1. Au3BiTe4 in C2/m: DFT-HSE06 theoretical band gap 0.00 eV
2. Hf3S2SeTe3 in R3: DFT (LDA) theoretical band gap 0.00 eV
3. BeZnSTe in R3m, +0.8% uniaxial strain along [0001]: DFT-HSE06 theoretical band gap 1.69 eV
4. Ni2WCu in P4/mmm: AM05 theoretical band gap 0.00 eV
5. CaLaNb2O6 in R32: DFT-HSE06 theoretical band gap 0.00 eV
6. Hf2GaGe3 in R-3m: DFT-PBEsol theoretical band gap 0.00 eV
7. Pb2CdSnTe4 in R-3m: PBE0 theoretical band gap 1.04 eV
8. TaWS3Te in P3m1, uniaxial strain ∥ [1-100]: +3%, transverse dimensions constant: DFT-r2SCAN theoretical band gap 0.00 eV
9. anti-CdCl2-type diyttrium carbide: HSEsol theoretical band gap 0.00 eV [experiment: band gap = 0 eV (metallic, no gap)]
10. NbPt3S8 in P-3m1: rVV10 theoretical band gap 0.00 eV
11. Hg2ZnSeTe2 in Imm2, -2.4% [100] uniaxial strain: DFT-HSE06 theoretical band gap 0.25 eV
12. Cd2Ge2AsP3 in C2: GW (G0W0 from HSE06) theoretical band gap 1.57 eV
13. YAu4Ag2 in I4/mmm: r2SCAN+SOC theoretical band gap 0.00 eV
14. Mg2Cd4S3Se3 in P3m1, at 3 GPa: DFT-HSE06 theoretical band gap 2.18 eV
15. orthorhombic tridymite (silicon dioxide) in C222_1, -1% equibiaxial strain in (001): DFT-r2SCAN theoretical band gap 6.36 eV [experiment: unstrained SiO2 (phase not stated): band gap = 9.0 eV (indirect)]
16. Ta2Nb3HfC6 in P3m1, with the lattice vectors of Ta2Nb3VC6: HSEsol theoretical band gap 0.00 eV
17. LiBrF6 in R-3m: DD-RSH-CAM theoretical band gap 7.79 eV
18. iron dioxide in P4_2nm, -0.8% [100] uniaxial strain: PBEsol+DMFT theoretical band gap 0.00 eV
19. rubidium hydrogen sulfide in I4/m: r2SCAN-L theoretical band gap 3.82 eV
20. ZnGeP2 in P-4m2, +3% biaxial strain in the (001) plane: mBJ theoretical band gap 0.70 eV [experiment: unstrained ZnGeP2 (chalcopyrite, I-42d): band gap = 2.2 eV (0 K, direct)]
21. BaAuCd3 in I4mm: DFT-HSE06 theoretical band gap 0.00 eV
22. Cs2KRbTe2 in P-4m2: DFT-PBEsol theoretical band gap 1.83 eV
23. L12 NbIr3, +2% [111] uniaxial strain: DFT-HSE06 theoretical band gap 0.00 eV
24. InAl3Sb2As2 in R3m, with the lattice vectors of InGa3Sb2As2: DFT-HSE06 theoretical band gap 0.93 eV
25. elemental silver: DFT-HSE06 theoretical band gap 0.00 eV [experiment: band gap = 0 eV (a metal, no gap)]
26. ordered Mg0.5Hg0.5S in R-3m, +1% equibiaxial strain in (0001): DD-RSH-CAM theoretical band gap 3.07 eV
27. SrAl2O4 in C2: MGGAC theoretical band gap 5.27 eV [experiment: SrAl2O4 (P21): optical gap = 6.5 eV (onset of fundamental absorption in VUV spectra)]
28. Li2SrOsO6 in Fm-3m: DFT-PBEsol (remark: doubtful) theoretical band gap 0.80 eV
29. ordered Mg0.5Cd0.5Ge2 in P2/m: HSEsol+SOC theoretical band gap 0.00 eV
30. WFe4 in I4/mmm: TM theoretical band gap 0.00 eV
31. YBiO2I2 in P4mm, +1% equibiaxial strain in (001): HLE17 theoretical band gap 2.32 eV
32. NiPdZn2As2 in P-4m2, +0.75% uniaxial strain along [100]: DFT-PBEsol theoretical band gap 0.00 eV